ZrFe<sub>3</sub>Ge<sub>2</sub> in P2<sub>1</sub>/m, (10-2) facet by DFT-r2SCAN → work function 4.11 eV
Pb4La2O7 in P-1 by DFT-HSE06 → volume 21.1 Å³ per atom [measured: volume 19.57 Å³/atom (293 K, diffraction)]